DFT results

Q: What does HSE06 give for BiCuP<sub>2</sub>S<sub>6</sub> (#2)?
A: The calculated minimum direct band gap is 1.92 eV and the calculated band gap with SOC is 1.53 eV.

Q: What does r2SCAN give for MgHfRh2 (P4/mmm)?
A: The shear elastic modulus is 75.1 GPa and the modulus of elasticity in tension is 194 GPa.

Task: estimate the HSE06 with spin-orbit coupling where it matters, averaged at 300 K, over all directions result for CuPtSbS<sub>3</sub> (#19).
Answer: average hole effective mass (HSE06) 1.08 m_0

Q: What does HSE06 give for Zn3As2 (P42/nmc)?
A: The calculated minimum direct band gap is 0.62 eV and the calculated band gap with SOC is 0.52 eV.
Experimentally, Zn3As2 (I41/acd) has a band gap of 1.0 eV.

Q: What does PBEsol give for Mo2IrB2 (Pnnm)?
A: The shear elastic modulus is 157 GPa and the modulus of elasticity in tension is 407 GPa.

Task: estimate the r2SCAN result for beta-cobalt (no spin).
Answer: volume 9.9 Å^3/atom
Experiment gives Co (Fm-3m) a volume of 11.17 Å³/atom (diffraction).

Q: What does r2SCAN give for V<sub>6</sub>MnGe (#53)?
A: The volume is 13.1 Å^3/atom.

Task: estimate the r2SCAN result for a (1 1 1) slab of permingeatite (Cu<sub>3</sub>SbSe<sub>4</sub>).
Answer: surface energy σ 0.32 J/m2

Q: What does PBEsol, at the ground state's structure give for La<sub>2</sub>SiO<sub>4</sub>Se (#57)?
A: The estimated energy of the trivalent cerium 5d state below the bottom of the conduction band is 0.76 eV.

Q: What does the study of a defect (r2SCAN, along one configuration coordinate) give for Au on the Be site (Au<sub>Be</sub>) in BeZnSi<sub>2</sub>As<sub>4</sub> (#82)?
A: The defect luminescence FWHM at 300 K is 0.16 eV.

Task: estimate the r2SCAN, from the Fermi surface result for Zr6Cu16Al7 (Fm-3m).
Answer: directionally averaged Drude plasma energy 2.07 eV

Q: What does r2SCAN+rVV10 give for Ga<sub>2</sub>SiSe (#122) (elements: metals)?
A: The minimum site-exchange energy of two unlike atoms is 1.10 eV.

Task: estimate the r2SCAN+rVV10 result for a neutral Cu-site vacancy (V<sub>Cu</sub>) in KCuTe<sub>2</sub> (#129) (Cu-rich).
Answer: defect formation enthalpy ΔH<sub>f</sub> 0.67 eV

Q: What does r2SCAN give for Hf3Ni4Ge4 (Immm)?
A: The compression modulus is 173 GPa.

Task: estimate the r2SCAN result for Na(O<sub>2</sub>)<sub>2</sub> (2 1 0) (#10) (remark: perhaps lowered by a distortion).
Answer: surface energy σ 0.29 J/m2

Q: What does G₀W₀@r2SCAN give for GaAlSb<sub>2</sub> (#160)?
A: The calculated E<sub>g</sub>^G₀W₀ is 1.19 eV.

Task: estimate the r2SCAN+U result for BaMo(AsO<sub>4</sub>)<sub>2</sub> (#12).
Answer: max. atomic moment 1.10 μ_B, magnetisation μ<sub>0M</sub> 0.00 T and magnetic energy difference ΔE = E<sub>other</sub> − E<sub>FM</sub> (lowest-energy other order) -9 meV per magnetic atom

Q: What does PBEsol give for Nb18CrGa11 (C2)?
A: The crystal density is 8.41 g/cm3, the energy relative to the most stable decomposition products is 56 meV/atom and the N(E<sub>F</sub>) is 0.53 per eV per atom.

Task: estimate the GW (G₀W₀@r2SCAN) result for Ga<sub>16</sub>Mo<sub>7</sub>SeO<sub>48</sub> (#69) (start: r²SCAN).
Answer: calculated VBM–CBM gap 2.24 eV

Q: What does r2SCAN+rVV10 give for Ca<sub>3</sub>MoO<sub>6</sub> (0001) (#146)?
A: The surface energy σ is 1.11 J/m2.

Task: estimate the r2SCAN result for Cu<sub>2</sub>HgSiTe<sub>2</sub>S<sub>2</sub> (#5).
Answer: crystal density 6.02 g/cm3, energy relative to the most stable decomposition products 77 meV/atom and E<sub>coh</sub> 3.20 eV/atom

Task: estimate the r2SCAN+rVV10 result for Na<sub>2</sub>Y(CO<sub>3</sub>)F<sub>3</sub> (#61).
Answer: net magnetization 0.00 μ_B/atom

Task: estimate the HSE06+D3 result for Mg<sub>2</sub>TeI<sub>2</sub> (#166).
Answer: enthalpy of formation -1.13 eV/atom

Q: What does r2SCAN give for Li18PdTa17O36 (P3m1)?
A: The compression modulus is 166 GPa.